Calculated properties

B2 RuTi in Pm3̄m, neutral Ti on the Ru site, 32 atoms/cell / DFT (r2SCAN) / density of states within about 0.4 eV of the Fermi level 0.442 states/eV per atom
CGe₃ in R3m / GFN1-xTB (tight binding) / density of states within about 0.4 eV of the Fermi level 0.131 states/eV per atom
Ni₃Sn₄ in C2/m, (001) surface plane, 15.3 Å thick film / DFT (LDA) / work function 4.5 eV
Cu₂Sc in I4/mmm, Ag dopant on a Cu site, 1 in every 18 substituted / PET-OMAD-S (machine-learned potential) / substitution energy 0.1 eV
AsNaSr in P6̄2m, (101̄0) surface plane, 6.7 Å thick film / PBE0@PBE / theoretical smallest direct gap 1.536 eV
Al₂ClP in Pmn2₁, isolated sheet, 1-layer / RPBE+D3 / formation energy -0.6 eV/atom
O₈SiSnZn₄ in F4̄3m / PBEsol+D3(BJ) / electron effective mass 0.24 m_e
MoSe₄W in C2/m, isolated sheet, number of layers: 2 / PBE+D3(BJ) / cleavage energy 0.6 J/m2
NiCu2 in Fm-3m / SevenNet-l3i5 (machine-learned potential) / volume 14 Å³/atom
AsLi₂PZn₂ in P4̄m2 / BLYP / shear modulus (Hill average) 39.53 GPa / Young's modulus (Hill average) 93.93 GPa / energy of mixing from LiZnAs and LiZnP in the F-43m structure 5.228 meV/atom / Poisson's ratio (Hill average) 0.188 / longitudinal speed of sound in a polycrystal 5.133 km/s / transverse speed of sound in a polycrystal 3.181 km/s
GeO₄Si in P2₁ / PBE0@PBE / theoretical smallest direct gap 6.885 eV
Ba₂O₆SbV in Pm / revPBE / magnetic moment 0.1 μB/atom
villiaumite (sodium fluoride) / DFT-PBE / volume 13 Å³/atom [measured: volume = 12.49 Å³/atom (341 K, diffraction)]
AlC₂Ta₃ MAX phase, O dopant on a C site, 1 in every 16 substituted / DFT (r2SCAN) (remark: doubtful: it includes the strain energy of another functional's geometry) / substitution energy -1.0 eV
C₂NbTa in P6̄m2, (112̄0) surface plane, 4.5 Å thick film / RPBE (remark: doubtful: it includes the strain energy of another functional's geometry) / surface energy 2.5 J/m2
zinc-blende boron arsenide, (110) surface plane, 5.1 Å thick film / DFT (LDA) (remark: doubtful: it includes the strain energy of another functional's geometry) / surface energy 1.9 J/m2
GeSi in P3m1, (112̄0) surface plane, slab thickness 4.0 Å, H-passivated / DFT (r2SCAN) / electron affinity 2.7 eV
Ni₃Pd in Pmmm, (110) surface plane, 6.2 Å thick film / DFT-PBEsol / density of states within about 0.2 eV of the Fermi level 1.836 states/eV per atom / spin polarisation near the Fermi level -81.56 % / largest spin moment on one atom 0.803 μB
AlBMo in C2/c / DFT (r2SCAN) / lattice constant a 3.205 Å / lattice constant b 13.97 Å / lattice constant c 3.098 Å
Pb, (0001) film, about 15 Å thick, with Sb for the outermost Pb / DFT (LDA) / work function 4.7 eV
AlAsPTl in P3m1 / hybrid DFT (HSE06) / theoretical smallest direct gap 0.396 eV
HfSSe in Cm / r2SCAN+D3(BJ) / theoretical band gap 1.0 eV
Au3In in Pmmn, (100) surface, 4.7 Å film / DFT-PBEsol / mean distance to the nearest neighbour 2.904 Å / distance between the film's outermost nuclei 2.492 Å / shortest distance between two atoms 2.866 Å
SiGe2N4 in I-42d / DFT-PBEsol / theoretical band gap 2.6 eV